Calculated properties

- MgTe (F-43m): DFT (PBEsol) compression modulus 36 GPa
- hexagonal tungsten monocarbide (P-6m2), under biaxial strain of +2% in the (0001) plane: r2SCAN meta-GGA volume 10.8 Å³/atom; vs experiment: unstrained WC (P-6m2): volume = 10.38 Å³/atom (300 K, diffraction)
- rock-salt strontium monosulfide (Fm-3m), +1.2% axial strain in the [111] direction: DFT (PBEsol) volume 26.8 Å³/atom; vs experiment: unstrained SrS (Fm-3m): volume = 27.14 Å³/atom (diffraction)
- NbTiCN (P3m1): DFT (PBE) (remark: doubtful: it includes the strain energy of another functional's geometry) formation enthalpy -0.78 eV/atom
- LiMg (P-6m2): PET-OMAD-S (machine-learned potential) (remark: without LO-TO splitting) highest-frequency Γ mode without LO–TO splitting 312 cm-1
- Hf2Ge (I4/mcm), under biaxial strain of -1.2% in the (001) plane: BLYP volume 19.8 Å³/atom
- ordered Hg0.5Zn0.5S (P3m1): DFT (PBEsol) stiffness matrix element C13 48.40 GPa, stiffness matrix element C33 128.8 GPa, stiffness matrix element C44 19.73 GPa, Poisson's ratio (Voigt–Reuss–Hill average) 0.350, longitudinal sound velocity v_l (polycrystalline) 3.936 km s⁻¹, transverse sound velocity v_t of the polycrystalline aggregate 1.890 km s⁻¹
- NiCuAl (P3m1): PET-OMAD-S (machine-learned potential) volume 12.1 Å³/atom
- platinum (Fm-3m), +2.4% equibiaxial strain in (001), other strain components zero: DFT (PBEsol) theoretical band gap E_g 0.00 eV; vs experiment: unstrained Pt (Fm-3m): band gap = 0 eV (a metal, no gap)
- L21 TiCu2Al, P = 16 GPa: DFT-LDA volume 11.8 Å³/atom; vs experiment: TiCu2Al (Fm-3m) at ambient pressure: volume = 13.66 Å³/atom (diffraction)
- ordered Na0.25Li0.75Br (Pm-3m): DFT (PBEsol) compression modulus 27 GPa
- rock-salt KCl (Fm-3m), at 8 GPa: r²SCAN+D3(BJ) m_e* 0.56 mₑ; vs experiment: KCl (Fm-3m) at ambient pressure: electron mass = 0.922 m_e (polaron mass, low temperature, cyclotron resonance)
- CaRu2Ge2 (I4/mmm): PET-OMAD-S (machine-learned potential) G_H 51.26 GPa, Hill-averaged Young's modulus 132.9 GPa, stiffness matrix element C11 183.6 GPa, stiffness matrix element C12 61.49 GPa, stiffness matrix element C13 84.50 GPa, stiffness matrix element C33 151.7 GPa
- rock-salt zirconium(III) nitride (Fm-3m), +1% axial strain in the [110] direction: vdW-DF2 volume 13.0 Å³/atom; vs experiment: unstrained ZrN (Fm-3m): volume = 11.99 Å³/atom (diffraction)
- orthorhombic BaCl2 (Pnma): DFT (PBEsol) compression modulus 33 GPa; vs experiment: bulk modulus = 47.2 GPa
- CoAgAl3 (P3m1): DFT (PBEsol) (remark: without LO-TO splitting) highest-frequency Γ mode without LO–TO splitting 373 cm-1
- half-Heusler lithium zinc phosphide: PET-OMat-S (machine-learned potential) volume 15.8 Å³/atom; vs experiment: volume = 16.08 Å³/atom (diffraction)
- NbTi3N4 (Cmmm), lattice fixed to that of HfTi3N4: DFT (PBEsol) mean density of states in a window of roughly ±0.2 eV centred on E_F 0.434 states/eV per atom
- NaInSe2 (R-3m), +3.6% biaxial strain in the (0001) plane: DFT (PBEsol) G_H 20.82 GPa, Hill-averaged Young's modulus 51.70 GPa, stiffness matrix element C11 67.48 GPa, stiffness matrix element C12 24.53 GPa, stiffness matrix element C13 18.38 GPa
- CdZn2Se2Te (P3m1): PBE0 theoretical band gap E_g 2.24 eV
- wurtzite gallium monophosphide (P6_3mc): DFT (PBEsol) m_e* 0.18 mₑ; vs experiment: GaP (F-43m): electron mass = 0.25 m_e (n-type, cyclotron mass, B along [100], pulsed-field cyclotron resonance)
- c-boron monophosphide, -1.5% axial strain in the [110] direction: DFT (PBEsol) theoretical band gap E_g 0.93 eV; vs experiment: unstrained BP (F-43m): band gap = 2.1 eV
- TaMoC2 (P-3m1): PET-OMAD-S (machine-learned potential) G_H 204.1 GPa, Hill-averaged Young's modulus 504.9 GPa, stiffness matrix element C11 532.4 GPa, stiffness matrix element C12 157.7 GPa, stiffness matrix element C13 210.3 GPa, stiffness matrix element C33 691.5 GPa
- ordered Mg0.5Zn0.5S0.5Se0.5 (P3m1), P = 6 GPa: MS2 hole effective mass (harmonic mean over directions) 0.584 mₑ